Compound & Space group & System & Method & Remark & Result & experiment \\
\hline
zinc-blende ZrC & F$\bar{4}$3m & - & WC & - & G$_{VRH}$ 36.71 GPa; Young's modulus (Voigt–Reuss–Hill average) 102.2 GPa; elastic stiffness c11 186.8 GPa; elastic stiffness c12 144.2 GPa; elastic stiffness c44 52.87 GPa & ZrC (Fm-3m): shear modulus 168 GPa (average shear modulus), Young's modulus 407 GPa (single crystal) \\
MoWCo4 & P-6m2 & - & EAM (force field) & - & bulk modulus B$_{0}$ 195 GPa & - \\
cubic SrTiO3 & Pm-3m & - & DFT (PBEsol) & - & Poisson's ratio from the Hill-averaged bulk and shear moduli 0.239; polycrystalline longitudinal sound velocity 8.148 km/s; transverse elastic wave velocity in the polycrystal 4.774 km/s; Debye temperature from elastic wave velocities 692.3 K & Poisson's ratio 0.232 (bulk), longitudinal speed of sound 8.029 km/s (perovskite, cubic, 298 K, Hill average of single-crystal constants, ultrasonic pulse), transverse speed of sound 4.778 km/s (perovskite, 298 K, Hill average of single-crystal elastic constants, ultrasonic pulse), Debye temperature 689.6 K (perovskite, cubic, 298 K, from elastic constants, Hill average of single-crystal constants, ultrasonic pulse) \\
CoNi3Cu8 & Pm-3m & - & DFT (PBE) & - & ΔE$_{f}$ 0.49 eV per atom & - \\
TaZrC$_{2}$ & P4/mmm & - & PW91 & - & ΔE$_{f}$ -0.82 eV per atom & - \\
hexagonal GeSb$_{4}$Te$_{7}$ & - & +2% biaxial strain parallel to (0001), zero out-of-plane strain & HSE06@PBE & doubtful: the step to a band edge, which was taken from another method's bands, may not hold here & calculated smallest valence-to-conduction band gap at the same k-point 0.313 eV & - \\
rh-In$_{2}$O$_{3}$ & - & - & PBE+D3(BJ) & - & V/N 13.2 Å³ per atom & volume 12.61 Å³/atom (diffraction) \\
NiCo$_{6}$Ru & Pm & -1.5% uniaxial deformation along [001] & DFT (PBEsol) & - & a-axis length 4.329 Å; length of lattice vector b 2.484 Å; lattice parameter c 8.085 Å; ρ$_{calc}$ 9.943 g/cm³; mean nearest-neighbour (NN) spacing 2.422 Å; shortest bond length from Co to its first coordination sphere 2.398 Å & - \\
WMoS2Se2 & P-6m2 & +3% biaxial strain in the (0001) plane, other dimensions held & PET-OMat-S+D3(BJ) (machine-learned potential) & without LO-TO splitting & maximum zone-center phonon frequency (no LO-TO splitting) 438 1/cm & - \\
Ni$_{2}$PdPtSi$_{4}$ & Pm & - & r2SCAN meta-GGA & - & V/N 13.4 Å³ per atom & - \\
AgSb$_{2}$Au & Cmmm & pressure: 3 GPa & DFT-LDA & - & largest Sb–ligand distance in the first coordination shell 3.161 Å; relative volume change -3.304 % & - \\
η2-CuAl & C2/m & - & r2SCAN meta-GGA & doubtful: it includes the strain energy of another functional's geometry & ΔE relative to P$\bar{1}$ -0.97 meV per atom & - \\
PbO & P6$_{3}$/mmc & - & DFT (PBEsol) & doubtful & a-axis length 3.546 Å & - \\
ZrSiO$_{4}$ & F$\bar{4}$3m & - & DFT (PBE) & - & ΔE$_{f}$ -2.99 eV per atom & ZrSiO4 (I41/amd): formation enthalpy -2034 kJ/mol \\
SiSbAsO$_{7}$ & P6$_{3}$ & under biaxial strain of +0.8% in the (11$\bar{2}$0) plane & PET-MAD-S 1.6 (machine-learned potential) & - & strain energy per atom 0.870 meV per atom; direction-averaged in-plane stress σ$_{ip}$ (positive for tension) 1.277 GPa & - \\
MoMn$_{2}$Ba$_{3}$O$_{9}$ & P6$_{3}$/mmc & - & PBE+U & - & maximum local spin moment 4.050 Bohr magnetons & - \\